DFT results

Formula & Space group & Case & Functional & Remark & Result & measured \\
\hline
monoclinic Ba6SbB3S12 & P21/c & structure from r2SCAN with the rVV10 vdW correction & HSE06 with spin-orbit coupling & - & computed min. direct gap 3.37 eV & - \\
Fe2MnGa & Fm-3m & - & LDA & - & Fe spin moment 0.00 μ_B; Mn spin moment 2.07 μ_B & - \\
zircon-type LuPO4 & I41/amd & - & r2SCANh & - & computed min. direct gap 7.87 eV & optical gap 8.6 eV (host exciton creation energy) \\
rhombohedral Ta4Na2O11 & R-3c & - & optB88-vdW & - & formation enthalpy -3.00 eV per atom & - \\
orthorhombic VAgRb2S4 & Fddd & - & HSEsol & - & computed min. direct gap 2.51 eV & - \\
cubic perovskite MnRbF3 & - & - & r2SCAN & in its own antiferromagnetic order & magnetic moment per atom 0.00 μ_B/atom & - \\
Gd2CuO4 & I4/mmm & - & HSEsol & in its own antiferromagnetic order & magnetic moment per atom 0.00 μ_B/atom & - \\
MgO & - & - & r2SCAN+D4 & - & highest Γ phonon frequency (with NAC) 724 cm-1; zone-centre longitudinal optic mode frequency 724 cm-1 & zone-centre LO phonon 725 cm⁻¹ (cubic) \\
magnetite (Fe3O4) & Fd-3m & - & BLYP & - & vL 6.81 km s⁻¹; transverse sound speed cT 3.34 km s⁻¹; TD 502 K & longitudinal speed of sound 7.4 km/s (magnetite), transverse speed of sound 3407 m/s (magnetite, inverse spinel, single crystal, isotropic average from single-crystal constants, GHz ultrasonic interferometry), Debye temperature 633 K (magnetite, from elastic constants) \\
rutile MgF2 & P42/mnm & - & optB86b-vdW & without LO-TO splitting & ω_max(Γ) 503 cm-1 & highest zone-centre phonon 515 cm⁻¹ (polarized Raman scattering at room temperature) \\
HoMnO3 & P63cm & - & vdW-DF-cx & in its own antiferromagnetic order; 4f moments left out & magnetic moment per atom 0.00 μ_B/atom & - \\
RuB2-type OsB2 & - & - & PBEsol, Reuss's bound at 300 K, on the crystal relaxed again in that & - & bulk modulus B 314 GPa & bulk modulus 343 GPa (equation of state) \\
szomolnokite (FeSO4·H2O) & - & - & r2SCAN+rVV10 & - & Fe spin moment 3.41 μ_B & - \\
orthorhombic ScSI & Pmmn & - & HSEsol & - & volume 29.9 Å³/atom & - \\
antifluorite PbMg2 & - & - & r2SCAN+D3 & - & elastic stiffness constant C33 83.3 GPa; elastic stiffness constant C44 38.4 GPa; elastic stiffness constant C66 38.4 GPa & C44 30.9 GPa \\
ZrTe3O8 & Ia-3 & - & PBE+D3 & - & computed min. direct gap 3.69 eV & - \\